Q: What does MVS give for AgSrAsS₄ [#82]?
A: The calculated smallest direct gap is 2.394 eV.

Q: What does HSEsol+SOC give for TlSe-type In₀.₅Ga₀.₅Se (biaxial ε∥ = +2.4%, (001) plane) (remark: doubtful: the gap is so narrow that the bands may be crossed or inverted)?
A: The calculated smallest direct gap is 0.210 eV.

Task: estimate the HSE06 result for chalcopyrite CdGeP2 [I-42d].
Answer: calculated smallest direct gap 1.722 eV
In the lab, it shows a band gap of 1.8 eV.

Task: estimate the vdW-DF2 result for TiHfCa₂O₆ [#87] (uniaxial strain ∥ [100]: +1.6%).
Answer: calculated smallest direct gap 2.743 eV

Q: What does LDA give for PdGeS2Te [C2/m]?
A: The calculated smallest direct gap is 0.745 eV.

Task: estimate the r²SCAN+rVV10 result for Ti2SSeTe2 [R3m].
Answer: calculated smallest direct gap 0.787 eV

Task: estimate the HSE06 result for ordered In₀.₅Al₀.₅As [#156] (biaxial ε∥ = -2%, (11-20) plane).
Answer: calculated smallest direct gap 1.509 eV, energy relative to the unstrained cell 8.646 meV/atom and mean in-plane stress, positive in tension -2.699 GPa

Task: estimate the HSE06 result for dibarium trisilicate [#4].
Answer: calculated smallest direct gap 6.284 eV

Q: What does HSE06 give for SrBa₃Ge₂O₆ [#164] (biaxial ε∥ = -2%, (10-10) plane)?
A: The calculated smallest direct gap is 3.192 eV, the hole mass (harmonic mean over directions) is 1.033 m_e, the energy relative to the unstrained cell is 3.570 meV/atom and the mean in-plane stress, positive in tension is -1.849 GPa.

Q: What does r²SCAN+D3(BJ) give for AgBC₄PN₃ [#160] (uniaxial strain ∥ [11-20]: +1.2%)?
A: The calculated smallest direct gap is 4.214 eV.

Q: What does rev-vdW-DF2 give for Al₄Ga₄Se₇S [#156] (under 3 GPa)?
A: The calculated smallest direct gap is 1.131 eV.

Task: estimate the optPBE-vdW result for C₆H₃F₅O₃Se [#2].
Answer: calculated smallest direct gap 3.398 eV

Q: What does PBEsol give for K₂MgSiSe₄ [#121]?
A: The calculated smallest direct gap is 1.664 eV.

Task: estimate the HSE06 result for Mo₄ZrHfO₁₆ [#5] (biaxial ε∥ = -0.5%, (001) plane).
Answer: calculated smallest direct gap 4.415 eV and median energy of the optical transitions 8.327 eV

Q: What does r²SCANh give for HgZn₂Te₃ [#1] (+2.4% strain along [001], no Poisson relaxation)?
A: The calculated smallest direct gap is 1.069 eV.

Task: estimate the DD-RSH-CAM result for Kr [Fm-3m] (at 2 GPa).
Answer: calculated smallest direct gap 11.90 eV
In the lab, Kr (solid, Fm-3m) at ambient pressure shows a band gap of 11.6 eV (single crystal).